First-principles data

DFT (r2SCAN) run on tetragonal Hf2CrAg (space group P4/mmm) finished: atomic volume = 17.9 Å^3/atom
DFT (r2SCAN) run on tetragonal LaYO2Te (space group I4mm), (001) plane strained biaxially by -2.4% finished: atomic volume = 20.1 Å^3/atom
MEAM (force field) run on Fe5Al3 (space group Im-3m), +2% biaxial strain in the (001) plane finished: atomic volume = 12.6 Å^3/atom
hybrid DFT (HSE06) run on cubic Rb2SeCl6 (space group Fm-3m) finished: atomic volume = 29.5 Å^3/atom; vs expt.: volume 27.59 Å³/atom (diffraction)
DFT (r2SCAN) run on KH2PO3S (space group Cm) finished: atomic volume = 14.2 Å^3/atom; vs expt.: volume 14.40 Å³/atom (293 K, diffraction)
DFT (r2SCAN) run on tetragonal NaLi2MoO4 (space group I-42m) finished: atomic volume = 11.5 Å^3/atom
mBEEF run on NaPbLaBr6 (space group P3) finished: atomic volume = 30.3 Å^3/atom
DFT (r2SCAN) run on orthorhombic CuAl (space group Cmcm) finished: atomic volume = 13.3 Å^3/atom; vs expt.: CuAl (C2/m): volume 14.03 Å³/atom (diffraction)